| Crystal | Space group | System | Method | Remark | Result | measured |
|---|---|---|---|---|---|---|
| Bi3SbSe4Te2 | Cm | - | rVV10 | - | formation energy -0.3 eV/atom | - |
| rhombohedral InAl₃PSb₃ | R3m | - | PBEsol | - | G_Hill 29.30 GPa; aggregate Young's modulus Y (VRH) 74.84 GPa; single-crystal elastic constant C11 100.6 GPa; single-crystal elastic constant C12 36.23 GPa; single-crystal elastic constant C13 30.75 GPa | - |
| tetragonal Cs₂N₃Br | P4/mbm | - | mBEEF | - | computed electronic band gap 4.8 eV | - |
| monoclinic Mo₂SSe₂Te | Pm | - | r2SCAN+D3(BJ) | - | hole eff. mass (directional harmonic avg.) 1.005 mₑ | - |
| hexagonal RbScO₂ | P6₃/mmc | ε = +2% along [11̄00], all other strain components zero | MS0 | - | computed direct band gap 4.489 eV | - |
| rhombohedral CdZnTe₂ | R3m | - | MACE-MPA-0 (machine-learned potential) | - | volume 33 Å³/atom | - |
| Tl2SCl4IBr | I4mm | on the lattice of Cs2SCl4IBr | GW (G₀W₀@HSE06) | - | computed electronic band gap 3.3 eV | - |
| monoclinic TiAl₆ | C2/m | - | r2SCAN | - | ρ 3.079 g/cm3; average nearest-neighbor distance 2.764 angstrom; lattice constant a 9.563 angstrom; unit-cell parameter b 2.838 angstrom; cell length c 8.425 angstrom; lattice angle β of the conventional cell 98.22 deg | - |
| Cu2ZnSiS4 | Pc | +1.2% biaxial strain in the (100) plane | r2SCAN | - | lattice constant a 6.112 angstrom; unit-cell parameter b 6.445 angstrom; cell length c 9.688 angstrom; ρ 3.985 g/cm3; average nearest-neighbor distance 2.208 angstrom; min. Cu–1NN distance 2.286 angstrom | Cu2ZnSiS4 (Pc): a = 6.134 Å (synchrotron powder X-ray diffraction, on the paper's own axes); unstrained Cu2ZnSiS4 (β, orthorhombic): density = 3.981 g/cm³ (180 K, X-ray density) |
| orthorhombic indium(I) chloride (InCl) | Cmcm | ε_biax = +0.75% in the (001) plane | LDA | - | total energy per atom referenced to zero strain -0.029 meV/atom; average in-plane stress (tensile positive) 0.197 GPa | - |
| orthorhombic RuPdAlGa | Pmmm | - | PET-OMAD-S (machine-learned potential) | without LO-TO splitting | top zone-centre optical mode 301 cm⁻¹ | - |
| monoclinic CsKBe₂Br₆ | Cm | ε_biax = -1.5% in the (100) plane | PBEsol | - | total energy per atom referenced to zero strain 1.707 meV/atom; average in-plane stress (tensile positive) -0.605 GPa | - |
| tetragonal zirconium silicate (ZrSiO₄) | I4₁/amd | ε_biax = +3% in the (110) plane | vdW-DF-C09 | - | volume 11 Å³/atom | unstrained ZrSiO4 (I41/amd): volume = 10.90 Å³/atom (diffraction) |
| trigonal GaAl₂PN₂ | P3m1 | - | LDA | - | DOS near EF (about ±0.2 eV) 0.112 states/eV per atom | - |
| Ba2FeTaO6 | Fm-3m | - | PBE0 | not the ground state | maximum local spin moment 4.217 μ_B | - |
| delafossite LaCuO₂ | R3̄m | uniaxial strain ε = +3% along [112̄0] | SCAN0 | - | computed electronic band gap 4.7 eV | - |
| BaSr2Sb2 | P-3m1 | - | PBEsol | - | lowest optical-branch frequency at the BZ center (negative for an imaginary mode) 66.37 cm⁻¹ | - |
| rhombohedral antimony | R3̄m | ε_biax = -0.5% in the (112̄0) plane | r2SCAN | - | total energy per atom referenced to zero strain 0.355 meV/atom; average in-plane stress (tensile positive) -0.368 GPa | - |
| trigonal GeSi₂ | P3̄m1 | P = 2 GPa | PBEsol | without LO-TO splitting | top zone-centre optical mode 500 cm⁻¹ | - |
| tetragonal TiNb₅Sb₂ | P4̄m2 | - | PBEsol | - | formation energy -0.3 eV/atom | - |
| trigonal Sc₃AgIr₂ | P3̄m1 | - | WC | doubtful: it includes the strain energy of another functional's geometry | enthalpy of mixing ΔH_mix from the Pm3̄m end members ScIr and ScAg -8.708 meV/atom | - |
| Cs3Ag2Cl2Br3 | I4/mmm | +2% uniaxial strain along [110] | DD-r2SCANH+SOC | - | computed direct band gap 5.649 eV | - |
| Ge4RuP4 | P1 | - | SG4 | - | volume 18 Å³/atom | - |
| rhombohedral Lu₂C₃N₆ | R32 | ε_biax = +0.75% in the (101̄0) plane | r2SCAN | - | computed direct band gap 4.073 eV | - |